| Formula | Space group | System | Theory | Remark | Result | experiment |
|---|---|---|---|---|---|---|
| Ba2InPO6 | Fm-3m | +2.25% biaxial strain in the (001) plane, other dimensions held | DD-r2SCANH | - | calculated Eg^dir 2.606 eV | - |
| Y3NO3 | R-3m | - | EV93 | - | calculated Eg^dir 2.483 eV | - |
| CsK2Tl2H5 | C2/m | - | HSE12s+SOC | - | calculated Eg^dir 1.221 eV | - |
| CdZrF6 | Fm-3m | at 16 GPa | HSE06 | - | calculated Eg^dir 8.689 eV | - |
| half-Heusler TiPtGe | F-43m | +2% uniaxial strain along [111], other dimensions held | WC | - | calculated Eg^dir 1.679 eV | - |
| In2S3 | R-3c | - | r2SCAN0 | - | calculated Eg^dir 2.652 eV | In2S3 (β, I41/amd): smallest direct gap = 2.03 eV (300 K, optical) |
| Ga4PAs2Sb | I-4 | - | HSE06 | - | calculated Eg^dir 1.222 eV | - |
| Sn3MgSSe3 | R3m | on the lattice of Sn3CdSSe3 | HSE06 | - | calculated Eg^dir 0.824 eV | - |
| Rb2NaInI4 | P2/m | - | PBEsol | - | calculated Eg^dir 2.700 eV | - |
| Na3TeO3F3 | R3 | - | r2SCAN+D4 | - | calculated Eg^dir 3.447 eV | - |
| Ag4S3O3 | P1 | - | GW (G0W0@HSE06) | doubtful | calculated Eg^dir 1.031 eV | - |
| Zn2InNO2 | Cmc21 | - | r2SCAN+rVV10 | - | calculated Eg^dir 0.681 eV | - |
| AgZn2AlTe4 | I-42m | - | HISS | - | calculated Eg^dir 2.422 eV; harmonic average of the effective mass of holes over crystal directions 0.355 m_0; G_VRH 22.79 GPa; Young's modulus (Voigt–Reuss–Hill average) 59.39 GPa; C11 70.17 GPa; C12 39.50 GPa | - |
| MgSiO3 | Ibam | - | RS-DDH | - | calculated Eg^dir 8.966 eV | MgSiO3 (enstatite, Pbca): band gap = 8.8 eV (300 K, normal-incidence specular reflectance) |
| Cd2YPO6 | R-3 | - | QSGW | - | calculated Eg^dir 4.579 eV | - |
| MgZnSe2 | R3m | - | HSE06 | - | calculated Eg^dir 2.753 eV | - |
| Sr4SnTe5 | I4/mmm | +1.5% uniaxial strain along [001], other dimensions held | PBEsol | - | calculated Eg^dir 0.815 eV | - |
| MgTlF3 | Pm-3m | at 2 GPa | M06-SX | - | calculated Eg^dir 5.575 eV | - |
| ordered Si0.5Ge0.5 | Imm2 | -2.4% biaxial strain in the (001) plane | r2SCAN | doubtful: the gap is so narrow that the bands may be crossed or inverted | calculated Eg^dir 0.773 eV | - |
| BaCu2S2 | I41/amd | - | LC-ωPBE | - | calculated Eg^dir 7.365 eV | BaCu2S2 (α, Pnma): band gap = 2.3 eV |
| CsI2 | C2/m | +2.25% shear strain between [010] and [100] | PBEsol | - | calculated Eg^dir 1.717 eV | - |
| Sr2GeTe2F2 | P-4m2 | - | LC-ωPBE | - | calculated Eg^dir 5.784 eV | - |
| MoO3 | P6322 | - | LDA+U | - | calculated Eg^dir 1.091 eV | MoO3 (orthorhombic alpha-MoO3, Pnma): smallest direct gap = 3.2 eV (nanostructure, diffuse reflectance spectroscopy) |
| GeSi2C3 | Cm | +2% biaxial strain in the (001) plane, other dimensions held | HSE03 | - | calculated Eg^dir 2.315 eV | - |